formula	space group	case	functional	remark	result	experiment
RuScLa2O6	P4/mmm, No. 123	at 1.5 GPa	GGA-PBEsol	-	atomic volume 12 Å3/atom	-
cubic perovskite TiSrO3	-	+1.5% biaxial strain in the (001) plane, other dimensions held	LDA	doubtful	reciprocal of the direction-averaged inverse hole effective mass 1.128 m_e	-
MnCdS2	C2/m, No. 12	+2% biaxial strain in the (001) plane	GGA-PBE	-	atomic volume 20 Å3/atom	-
ilmenite-type SnCaO3	-	at 3 GPa	rigid-ion Morse (force field)	-	atomic volume 13 Å3/atom	SnCaO3 (R-3) at ambient pressure: volume = 13.29 Å³/atom (diffraction)
ReWSe4	P-6m2, No. 187	-	PBE+D3(BJ)	-	ρ 9.745 g/cc; nearest-neighbor distance averaged over all atoms 2.529 Å; lattice parameter a 3.258 Å; length of lattice vector c 12.71 Å; avg. NN distance at the W site (6 neighbors) 2.532 Å	-
ordered Ba0.5Sr0.5TiO3	I4mm, No. 107	-1.2% biaxial strain in the (001) plane	r²SCAN	-	strain along the (001) plane normal 1.510 %	-
ordered GeS0.5Se1.5	C2, No. 5	-1.6% uniaxial strain along [001]	GGA-PBE	-	E(ε) − E(0) 0.469 meV/atom; uniaxial stress σ (positive in tension) -0.327 GPa	-
NaSbF6	Fm-3m, No. 225	-	r²SCAN	doubtful	reciprocal of the direction-averaged inverse hole effective mass 5.405 m_e	-
Hf6BSnSi	P-6	on the lattice of Ti6BSnSi	WC	-	D(E) averaged from about 0.2 eV below to about 0.2 eV above EF 0.604 states/eV per atom	-
WSiC2	Cm, No. 8	-	LAK	-	D(E) averaged from about 0.4 eV below to about 0.4 eV above EF 0.298 states/eV per atom	-
ordered ScIn0.5Ga0.5O3	Cm, No. 8	-	r²SCAN	-	computed minimum vertical band gap 3.402 eV	-
antiperovskite InSc3B	-	at 3 GPa	GGA-PBEsol	-	atomic volume 19 Å3/atom	InSc3B (Pm-3m) at ambient pressure: volume = 18.96 Å³/atom (diffraction)
WHfO4	P2_1/c, No. 14	+1% uniaxial strain along [010]	r²SCAN	-	computed Eg 0.0 eV	-
Ni2ZnPb	Fm-3m	-	GGA-PBEsol	without LO-TO splitting	top zone-centre optical mode 175 1/cm	-
Ga3Al3P5As	P3m1	-	PET-OMat-S+D3(BJ) (machine-learned potential)	-	K0 82 GPa	-
GdFeNi3B	P6/mmm	-	PBE+U	-	largest atomic spin magnetic moment 7.030 Bohr magnetons	-